Simulation summary

Experiment gives CsO2 (I4/mmm) a highest zone-centre phonon of 1134 cm⁻¹ (powder, 295 K, Raman). Within GGA-PBEsol, tetragonal caesium superoxide (remark: without LO-TO splitting) is found to have a highest-frequency Γ mode without LO–TO splitting of 1189 cm^-1.
NaYSe₂ in R3̄m, #166 (-2.4% biaxial strain parallel to (0001)) was studied in GGA-PBEsol, where its isotropic shear modulus μ (Hill approximation) equals 28.09 GPa, its E_Hill equals 70.33 GPa, its elastic stiffness coefficient c11 equals 101.8 GPa, its elastic stiffness coefficient c12 equals 30.20 GPa and its elastic stiffness coefficient c13 equals 26.14 GPa.
Within PET-OMAD-S (machine-learned potential), magnesium germanium nitride in P3m1, #156 is found to have a formation enthalpy of -0.49 eV/atom.
Measurements on LaTe (Fm-3m) find a volume of 33.11 Å³/atom (diffraction). NaCl-type lanthanum monotelluride was studied in SevenNet-l3i5 (machine-learned potential), where its volume per atom equals 34.2 A^3/atom.
Within GGA-PBE, shandite Rh3Sn2S2 in R-3m is found to have an electronic DOS in a window of about ±0.2 eV centered on the Fermi energy of 0.617 states/eV per atom.
LiCu₃ in Pm3̄m, #221 was studied in PET-OMAD-S (machine-learned potential), where its bulk modulus equals 105 GPa.
Measurements on KI (Fm-3m) find a band gap of 6.3 eV (rocksalt, 80 K, direct, Γ15(3/2)-Γ1 interband threshold, optical absorption). Within PBE0@PBE, rock-salt potassium iodide is found to have a calculated Eg of 5.71 eV.
In the lab, TiSi2 (C49, Cmcm) shows a Young's modulus of 142 GPa (film, wafer curvature). In the lab, TiSi2 (Cmcm) shows a Poisson's ratio of 0.27 (film, substrate curvature and X-ray diffraction). In the lab, TiSi2 (Fddd) shows a shear modulus of 115 GPa, a longitudinal speed of sound of 8.63 km/s (at room temperature, from the elastic constants, on a single crystal), a transverse speed of sound of 5.345 km/s (single crystal, Hill average of Nakamura's measured single-crystal elastic constants) and a Debye temperature of 727 K (single crystal, from elastic constants, Hill average of Nakamura's measured single-crystal elastic constants). C49-titanium disilicide was studied in PET-OMAD-S (machine-learned potential), where its isotropic shear modulus μ (Hill approximation) equals 99.31 GPa, its E_Hill equals 238.4 GPa, its VRH Poisson's ratio equals 0.200, its longitudinal sound speed in the polycrystalline material equals 8.002 km s⁻¹, its transverse sound velocity vt of the polycrystalline aggregate equals 4.899 km s⁻¹ and its elastic Debye temperature θD equals 669.4 K.